Q: What does SCAN give for InB3N3P in Pmm2 (remark: doubtful: it includes the strain energy of another functional's geometry)?
A: The enthalpy of formation is -0.15 eV atom⁻¹.

Task: estimate the PBE+D3(BJ) result for ordered CdS$_{0.4}$Se$_{0.4}$Te$_{0.2}$ in I-4m2.
Answer: hole conductivity effective mass (directional harmonic mean) 0.186 m0

Task: estimate the SevenNet-0+D3(BJ) (machine-learned potential) result for SnTiN$_{2}$Cl$_{2}$ in Pmm2 (remark: without LO-TO splitting).
Answer: maximum zone-center phonon frequency (no LO-TO splitting) 705 1/cm

Task: estimate the PET-OMAD-S (machine-learned potential) result for RhCu$_{3}$ in Cmmm.
Answer: lowest ω$_{opt}$(Γ) (< 0 if imaginary) 89.01 1/cm

Q: What does PET-MAD-S 1.6 (machine-learned potential) give for W$_{2}$HfSnSe$_{8}$ in C2/m?
A: The Hill-averaged shear modulus G$_{H}$ is 22.36 GPa and the polycrystalline Young's modulus (Hill) is 55.20 GPa.

Q: What does DFT (PBEsol) give for Ag$_{3}$Cu$_{3}$Sn$_{2}$ in Pmm2 (-0.75% (001) biaxial strain)?
A: The maximum first-shell Cu–neighbour separation r$_{max}$ is 3.075 Å and the strain along the (001) plane normal is 1.100 %.

Task: estimate the DFT (PBE) result for Sc$_{5}$AlN$_{6}$ in C2/m (+2% biaxial strain in (001), no Poisson relaxation).
Answer: mean distance to the closest neighbouring atom 2.201 Å, shortest Sc–X distance (X in the first shell) 2.207 Å and maximum first-shell Sc–neighbour separation r$_{max}$ 2.325 Å

Q: What does DFT (PBE) give for Nb2InC in P63/mmc (on the lattice of Hf2InC)?
A: The near-Fermi-level density of states (DOS, window half-width ≈ 0.2 eV) is 0.536 states/eV per atom.

Task: estimate the DFT-LDA result for CuSnZnO$_{3}$ in P4mm (remark: doubtful: it relaxed to a cell whose proportions differ from the given one's by over 8%).
Answer: near-Fermi-level density of states (DOS, window half-width ≈ 0.4 eV) 0.268 states/eV per atom

Task: estimate the PET-OMat-S (machine-learned potential) result for SnZn$_{4}$S$_{5}$ in R3m.
Answer: enthalpy of formation -0.71 eV atom⁻¹

Q: What does DFT (PBEsol) give for La3Mn3Al2C2 in P-4m2?
A: The near-Fermi-level density of states (DOS, window half-width ≈ 0.2 eV) is 0.812 states/eV per atom, the spin polarization near the Fermi level is 16.42 % and the maximum local spin moment is 2.716 μ_B.

Task: estimate the DFT (PBEsol) result for NiFe in Imma.
Answer: net magnetic moment μ 1.61 μB per atom
Measurements on NiFe (alloy, Fm-3m) find a saturation moment per atom of 1.64 μB (magnetic induction).

Task: estimate the DFT (PBE) result for Pd2Ni2GeSi3 in Pm (+1.5% uniaxial strain along [001]).
Answer: near-Fermi-level density of states (DOS, window half-width ≈ 0.2 eV) 0.345 states/eV per atom, E(ε) − E(0) 1.189 meV per atom and applied uniaxial stress (σ > 0 for tension) 1.640 GPa

Q: What does DFT (PBEsol) give for Ta3VO10 in Pm (on the lattice of Ta3NbO10)?
A: The electron band mass is 2.79 m0.

Task: estimate the DFT-LDA result for Fe$_{5}$Ni$_{3}$ in Cmmm (-2.4% (100) biaxial strain).
Answer: near-Fermi-level density of states (DOS, window half-width ≈ 0.2 eV) 1.455 states/eV per atom, spin polarization near the Fermi level 10.64 %, maximum local spin moment 1.639 μ_B, E(ε) − E(0) 20.83 meV per atom and average in-plane stress (tensile positive) -13.75 GPa

Q: What does r²SCAN+D3(BJ) give for Zr3TaSe8 in P2/m?
A: The volume per atom is 24.5 Å^3/atom.

Task: estimate the DFT-LDA result for ordered Mg$_{0.4}$Zn$_{0.6}$O in Imm2 (-2.25% (001) biaxial strain).
Answer: electron band mass 0.25 m0

Task: estimate the DFT-LDA result for ordered In$_{0.5}$Ga$_{0.5}$As$_{0.5}$Sb$_{0.5}$ in R3m (+2% biaxial strain in (0001), no Poisson relaxation).
Answer: mean distance to the closest neighbouring atom 2.619 Å, shortest In–X distance (X in the first shell) 2.626 Å and maximum first-shell In–neighbour separation r$_{max}$ 2.746 Å

Task: estimate the MACE-MPA-0 (machine-learned potential) result for CdIn2SiO6 in P4/mmm.
Answer: enthalpy of formation -1.12 eV atom⁻¹

Task: estimate the r2SCAN meta-GGA result for ordered Ta$_{0.5}$Nb$_{0.5}$N in P3m1 (under 10 GPa pressure).
Answer: volume per atom 12.6 Å^3/atom

Task: estimate the r²SCAN+D4 result for Mg$_{3}$Ag$_{2}$P$_{2}$S in P4/mmm.
Answer: near-Fermi-level density of states (DOS, window half-width ≈ 0.2 eV) 0.342 states/eV per atom

Q: What does DFT-LDA give for InGa$_{3}$Al$_{2}$N$_{6}$ in Cm (+1.5% (001) biaxial strain)?
A: The electron band mass is 0.21 m0.

Q: What does rev-vdW-DF2 give for PtSSe in P-3m1 (P-3m1 order with 12% unlike pairs) (remark: doubtful: it includes the strain energy of another functional's geometry)?
A: The energy per atom referenced to the P-3m1-ordered phase with 25% unlike pairs is -4.827 meV per atom.

Task: estimate the DFT-LDA result for a sheet of CrPSe4 (+1.5% biaxial strain in its plane).
Answer: net magnetic moment μ 0.50 μB per atom

Task: estimate the PW91 result for InGaSbBi in R3m.
Answer: near-Fermi-level density of states (DOS, window half-width ≈ 0.2 eV) 0.094 states/eV per atom

Q: What does MACE-MPA-0 (machine-learned potential) give for ZrPCl in P-4m2 (under 1 GPa pressure)?
A: The volume per atom is 22.6 Å^3/atom.

Task: estimate the DFT (PBEsol) result for Sr4Te3Se in Pm-3m.
Answer: calculated band gap 1.68 eV

Q: What does PBE+D3 give for ordered InOBr$_{0.5}$I$_{0.5}$ in P4mm (remark: without LO-TO splitting)?
A: The maximum zone-center phonon frequency (no LO-TO splitting) is 554 1/cm.

Q: What does DFT (PBE) give for RbAlSiO$_{4}$ in P6$_{3}$ (+1.5% [11-20] uniaxial strain) (remark: doubtful)?
A: The hole conductivity effective mass (directional harmonic mean) is 1.918 m0.

Q: What does PBE0@PBE give for YAlN$_{2}$ in P-6m2?
A: The calculated lowest direct bandgap is 2.260 eV.

Task: estimate the rigid-ion Morse (force field) result for MgZnO2 in P3m1 (-2% uniaxial strain along [0001]).
Answer: E(ε) − E(0) 0.899 meV per atom and applied uniaxial stress (σ > 0 for tension) -1.089 GPa

Q: What does DFT (PBE) give for ordered LiGa$_{0.5}$Al$_{0.5}$Ge in R3m?
A: The lowest ω$_{opt}$(Γ) (< 0 if imaginary) is 67.81 1/cm.